First-principles data

## tetragonal V₅Se₄(101) surface (I4/m, #87), 12.3 Å slab
r2SCAN+SOC results
remark: doubtful: the cells may differ in a second way, such as a distortion that only some of them made, so their differences needn't come from the stated change
WF: 3.98 eV

## orthorhombic Ca₂In (Pnma, #62)
PBEsol results
lattice parameter a: 7.097 angstrom
b lattice parameter: 5.301 angstrom
cell parameter along the c axis: 9.838 angstrom
density ρ: 3.499 g/cm3
average nearest-neighbor distance: 3.239 angstrom
shortest interatomic distance: 3.189 angstrom
experiment: a = 7.275, b = 5.371, c = 9.99 Å (diffraction, on the paper's own axes)

## trigonal MoP (P3m1, #156)
SCAN+rVV10 results
electronic density of states near the Fermi level (within about 0.4 eV): 0.389 states/eV per atom

## monoclinic ScPb₂BiO₆(010) surface (P2₁/c, #14), 8.8 Å slab
LDA results
remark: doubtful: it includes the strain energy of another functional's geometry
surface energy: 1.06 J/m2

## TaAlSi, thin film exposing the (0001) face, slab thickness of about 11 Å
LDA results
electronic density of states near the Fermi level (within about 0.2 eV): 0.511 states/eV per atom

## tetragonal Sr₄Ru₂CoNiSi₄ (I-42m, #121)
PBEsol results
computed band gap: 0.00 eV

## tetragonal Ta₃NbMo₂(110) surface (P4/mmm, #123), 4.5 Å slab
SG4 results
WF: 4.46 eV

## monoclinic Zn₃As₂O₆ (P2₁/c, #14)
PBEsol results
average distance between As and its 3 nearest neighbours: 1.791 angstrom

## tetragonal YScAs₂O₈ (I-4m2, #119), neutral vacant arsenic site (site 2 of 2), 36 atoms per supercell, pure elements as reference
HSE06 results
remark: doubtful: it includes the strain energy of another functional's geometry
formation energy E_f: 9.18 eV

## monoclinic Al₈P₂As₃Sb₃ (Cm, #8), selenium incorporated on the antimony sublattice (site 1 of 3), site fraction 1/12
SevenNet-0 (machine-learned potential) results
ΔE_sub: -1.17 eV

## monoclinic Sr₂Ag₂ZrS₅ (C2/m, #12), neutral vacant silver site, supercell of 30 atoms
rev-vdW-DF2 results
computed widest gap in the density of states around E_F: 0.416 eV
computed E_LUMO − E_HOMO: 0.000 eV

## monoclinic SnSi₆ (C2/m, #12), neutral vacant silicon site (site 2 of 6), supercell size: 42 atoms, chemical potential limit: Si-rich
PET-OMat-S (machine-learned potential) results
formation energy E_f: 3.31 eV

## tetragonal TaW₂Mo₅ (I4/mmm, #139)
rev-vdW-DF2 results
electronic density of states near the Fermi level (within about 0.4 eV): 0.494 states/eV per atom

## HfZrTiS₆, chlorine incorporated on the sulfur sublattice (next to 2 Hf and 1 Zr) in a sheet, 3.33% Cl-doped
r2SCAN results
CBM depth below vacuum: 5.43 eV

## tetragonal SrPd₂P₄ (I4/mmm, #139)
r2SCAN+SOC results
electronic density of states near the Fermi level (within about 0.4 eV): 0.211 states/eV per atom

## orthorhombic YSc₆GaN₈ (Pmm2, #25), neutral yttrium-on-scandium antisite defect (site 5 of 6), 32 atoms per supercell, pure elements as reference
r2SCAN results
remark: doubtful: the cells may differ in a second way, such as a distortion that only some of them made, so their differences needn't come from the stated change
formation energy E_f: 1.06 eV

## CaZn2GaAl (I-4m2), (100) surface, 4.1 Å film
r2SCAN+SOC results
remark: doubtful: it includes the strain energy of another functional's geometry
surface energy: 1.06 J/m2

## trigonal In₈N₅As₃ (P3m1, #156), neutral vacant indium site (site 4 of 8), 48 atoms per supercell, pure elements as reference
r2SCAN+SOC results
formation energy E_f: -0.04 eV

## hexagonal Ti₄GeC₂P (P-6m2, #187), neutral interstitial carbon, supercell of 32 atoms
HSE06 results
electronic density of states near the Fermi level (within about 0.4 eV): 0.277 states/eV per atom

## orthorhombic Ca₂PtAu(010) surface (Amm2, #38), 7.8 Å slab
HSE12s results
remark: doubtful: it includes the strain energy of another functional's geometry
surface energy: 0.86 J/m2

## tetragonal Sc₂AlSi₂ (P4/mbm, #127), thallium incorporated on the aluminum sublattice, site fraction 1/6
r2SCAN results
ΔE_sub: 1.43 eV

## CsAgCl₂, thin film exposing the (001) face, slab thickness of about 11 Å
HSE06@PBE results
computed band gap: 4.30 eV

## wurtzite-derived Mg₂PN₃, niobium incorporated on the magnesium sublattice, site fraction 1/12
PBEsol results
total magnetic moment per cell: 3 μ_B

## tetragonal USbS(100) surface (P4/nmm, #129), 4.0 Å slab
SevenNet-l3i5 (machine-learned potential) results
surface energy: 0.55 J/m2

## monoclinic Ca₃MgTi₄O₁₂ (Pm, #6)
MACE-MPA-0 (machine-learned potential) results
ΔE_f: -3.22 eV per atom

## triclinic Nb₂AsP (P1, #1), titanium incorporated on the niobium sublattice (site 1 of 4), site fraction 1/12
r2SCAN results
lattice parameter a: 3.389 angstrom
b lattice parameter: 6.287 angstrom
cell parameter along the c axis: 6.789 angstrom
mean dopant–neighbour distance over the 6 closest atoms: 2.567 angstrom
relative change in volume per atom: -0.159 %

## hexagonal CaZnOS(11-20) surface (P6₃mc, #186), 5.6 Å slab
r2SCAN results
CBM depth below vacuum: 2.16 eV

## cubic MnSb₂(111) surface (Pa-3, #205), 7.5 Å slab
r2SCAN results
surface energy: 0.67 J/m2

## Al7P4As3 (Cm), neutral As-on-Al antisite (site 2 of 7), 42-atom cell, from the pure elements
vdW-DF2 results
remark: doubtful: it includes the strain energy of another functional's geometry
formation energy E_f: 3.22 eV

## ZrV2 (P63/mmc), (10-10) surface, 8.9 Å film
r2SCAN results
WF: 3.58 eV

## YNi2Al2 (I4/mmm), (100) surface, 8.1 Å film
HSE06 results
remark: doubtful: it includes the strain energy of another functional's geometry
surface energy: 1.54 J/m2

## monoclinic LaPdGa₂Si (C2, #5)
optB88-vdW results
electronic density of states near the Fermi level (within about 0.4 eV): 0.297 states/eV per atom